Computed values

- ZrNb3CN3 (11-20) (P3m1), slab thickness = 6.1 Å: GGA-PBEsol density of states within about 0.2 eV of the Fermi level 0.635 states/eV per atom
- Ca3Ni2Ga3 (010) (C2/m), slab thickness = 10.2 Å: HSEsol calculated band gap 0.00 eV
- AuSn3Sb (P21/c), (100) surface, 9.6 Å film: HSE density of states within about 0.2 eV of the Fermi level 0.388 states/eV per atom
- Pd6AuAg (P4/mmm): r²SCAN density of states within about 0.4 eV of the Fermi level 1.079 states/eV per atom
- Nb6Ta5Ti (Immm): GGA-PBEsol volume 17.5 Å³/atom
- Y2RhGa3 (10-10) (P63/mmc), slab thickness = 14.2 Å: vdW-DF-C09 calculated band gap 0.00 eV
- Ta2S (P4/nmm), sheet, 2 layers: r²SCAN+SOC density of states within about 0.2 eV of the Fermi level 0.494 states/eV per atom
- V6Pd3NiAg2 (C2/m): BLYP density of states within about 0.4 eV of the Fermi level 1.066 states/eV per atom
- CrCo5 (010) (Cm), slab thickness = 4.9 Å: MEAM (force field) surface energy 1.99 J/m2
- A15 Ti3Au: v2-sregTM density of states within about 0.4 eV of the Fermi level 1.084 states/eV per atom
- LN (Pm), N_{O} center (2-fold site), 1-in-18 replacement: HSE calculated widest gap near the Fermi level 2.047 eV, calculated gap between filled and empty levels 2.047 eV, net spin moment of the cell 1 μB, largest spin moment on one atom 0.551 μB; vs lab value: undoped LiNbO3 (R3c): optical gap 3.83 eV (optical absorption)
- SrCuZn2Ga (Imm2): PET-MAD-S 1.6 (machine-learned potential) energy of formation -0.29 eV/atom